Simulation summary

## Ga2AlInAs3Sb (Cm)
DFT-LDA results
remark: doubtful: the gap is so narrow that the bands may be inverted
CBM effective mass: 0.02 m_0

## strontium nickel copper silicide SrNiCuSi (P6₃mc)
MGGAC results
electronic density of states near the Fermi level (within about 0.2 eV): 0.426 states/eV per atom

## MgIn₄As₄Se (R3m)
HSE results
theoretical lowest direct bandgap: 0.462 eV

## SnGeSeTe (Pmc2₁)
rVV10 results
mh* (harmonic average over directions): 0.499 m_0
Voigt–Reuss–Hill shear modulus: 14.46 GPa
aggregate Young's modulus Y (VRH): 36.57 GPa
ν (Hill average): 0.264

## intermetallic Pt₃Au₂ (P3̄m1)
r²SCAN results
unit-cell parameter a: 2.794 angstrom
unit-cell edge length c: 11.93 angstrom
D_calc: 20.15 g/cm^3
nearest-neighbor distance averaged over all atoms: 2.794 angstrom

## Ca3BPO3 (P63/mmc)
r2SCAN+D4 results
cell volume per atom: 16.3 A^3/atom

## K₂CaGe₂S₄ (C2/m)
GGA-PBEsol results
Voigt–Reuss–Hill shear modulus: 14.52 GPa
aggregate Young's modulus Y (VRH): 37.36 GPa
highest phonon frequency at q = 0 for the cell used in the calculation: 330.8 1/cm
ν (Hill average): 0.287
isotropic aggregate VP: 4.024 km s⁻¹
aggregate shear-wave velocity VS: 2.201 km s⁻¹

## BaAl₂Ge₂O₈ (P3̄)
PET-OMat-S (machine-learned potential) results
remark: without LO-TO splitting
highest optical phonon frequency at Γ: 1036 1/cm

## potassium sodium lithium sulfide KNaLi₂S₂ (P4mm)
GGA-PBEsol results
cell volume per atom: 19.3 A^3/atom

## Sr₃BAsO₃ (P6₃/mmc)
r2SCAN+D4 results
remark: doubtful: it includes the strain energy of another functional's geometry
formation energy from the elements: -2.63 eV/atom

## KScTe2 (R-3m)
SevenNet-0+D3(BJ) (machine-learned potential) results
elastic stiffness coefficient c44: 16.69 GPa
ν (Hill average): 0.319
isotropic aggregate VP: 3.405 km s⁻¹
aggregate shear-wave velocity VS: 1.756 km s⁻¹
θD from elastic constants: 185.9 K

## intermetallic Ti₂Zn (P6̄2m)
HSEsol results
theoretical electronic band gap: 0.00 eV

## palladium selenide Pd₄Se (P4̄2₁c), (001) in-plane biaxial strain of -2%
SCAN+rVV10 results
cell volume per atom: 15.3 A^3/atom

## alpha-SnS, (010) in-plane biaxial strain of -2.4%
GGA-PBEsol results
remark: doubtful: it relaxed to a cell whose proportions differ from the given one's by over 8%
theoretical electronic band gap: 0.54 eV
lab value: unstrained SnS (orthorhombic (GeS-type, Pnma)): band gap 1.16 eV (single crystal, 20 K, x-polarised optical absorption)

## ordered Mg₀.₄Zn₀.₆O (Imm2)
MACE-MPA-0 (machine-learned potential) results
cell volume per atom: 12.3 A^3/atom

## tetragonal scheelite BiVO₄, uniaxial [001] strain of -1%
DFT-LDA results
theoretical electronic band gap: 2.00 eV

## MgCdSeTe (R3m)
PET-OMat-S (machine-learned potential) results
frequency of the lowest Γ-point optical mode (negative values denote imaginary frequencies): 39.64 1/cm

## Sn₃Mg₃Se₅Te (P3m1)
CAM-B3LYP results
cell volume per atom: 33.4 A^3/atom

## titanium tungsten oxide TiW₂O₈ (C2/m), with the lattice vectors of ZrW₂O₈
DD-RSH-CAM results
theoretical lowest direct bandgap: 5.094 eV

## TiMoGe₂Si₂ (Amm2), under uniaxial strain of +2% in the [001] direction, other dimensions fixed
DFT-LDA results
electronic density of states near the Fermi level (within about 0.2 eV): 0.442 states/eV per atom
energy relative to the unstrained structure: 6.040 meV/atom
axial stress under uniaxial loading (tensile positive): 6.696 GPa

## Al₃BN₂P₂ (P4̄m2), 4 GPa
PET-OMAD-S+D3(BJ) (machine-learned potential) results
cell volume per atom: 12.2 A^3/atom

## intermetallic Nb₃Fe₂Pd (P4/mmm)
HSE results
electronic density of states near the Fermi level (within about 0.4 eV): 0.629 states/eV per atom
spin polarization near EF: 20.06 %
largest single-site spin moment (m_max): 2.879 μ_B

## cadmium copper silicide CdCuSi (F4̄3m)
r²SCAN results
cell volume per atom: 17.6 A^3/atom

## potassium beryllium arsenide KBeAs (P6̄m2), with the lattice vectors of KBeP
vdW-DF2 results
frequency of the lowest Γ-point optical mode (negative values denote imaginary frequencies): 112.4 1/cm

## intermetallic Y₃ScIr₄ (P4/mmm)
GGA-PBEsol results
elastic stiffness coefficient c33: 236.6 GPa
elastic stiffness coefficient c44: 64.81 GPa
ν (Hill average): 0.322
isotropic aggregate VP: 4.405 km s⁻¹
aggregate shear-wave velocity VS: 2.257 km s⁻¹
θD from elastic constants: 284.4 K

## AgBS₂ (Cc), 4 GPa
WC results
cell volume per atom: 17.0 A^3/atom

## GaAlSeS (P3m1)
TPSSh results
theoretical electronic band gap: 2.17 eV

## palladium nickel oxide PdNiO₂ (R3̄m), (0001) in-plane biaxial strain of +0.5%
MACE-MPA-0 (machine-learned potential) results
frequency of the lowest Γ-point optical mode (negative values denote imaginary frequencies): 110.7 1/cm

## intermetallic Sr₂PtZn (P4/mmm)
rSCAN results
electronic density of states near the Fermi level (within about 0.2 eV): 0.542 states/eV per atom
energy per atom referenced to the R3m structure: 166.6 meV/atom

## DyMn₂GeSi (I4mm), with the lattice vectors of LaMn₂GeSi
SevenNet-0 (machine-learned potential) results
frequency of the lowest Γ-point optical mode (negative values denote imaginary frequencies): 88.13 1/cm

## SrCa₂SSe₂ (Immm)
PET-MAD-S 1.6 (machine-learned potential) results
formation energy from the elements: -2.38 eV/atom

## zinc blende BP, uniaxial [110] strain of -2%
r2SCAN+D3(BJ)-ATM results
energy relative to the unstrained structure: 6.107 meV/atom
axial stress under uniaxial loading (tensile positive): -8.597 GPa